{"compound": "tetragonal mercury thioindate (HgIn2S4)", "space_group": "I-4", "experiment": "HgIn2S4 (spinel, Fd-3m): density 5.815 g/cm³ (X-ray density); HgIn2S4 (Fd-3m): smallest direct gap 1.75 eV (optical reflection)", "method": "HSE06 hybrid DFT", "computed minimum direct energy gap [eV]": 2.12, "D_calc [g/cm³]": 5.00}